Experiment gives As2O5 (P212121) a volume of 12.07 Å³/atom (diffraction). According to HSE06, As2O5 [P41212] has a volume of 12.2 Å³/atom.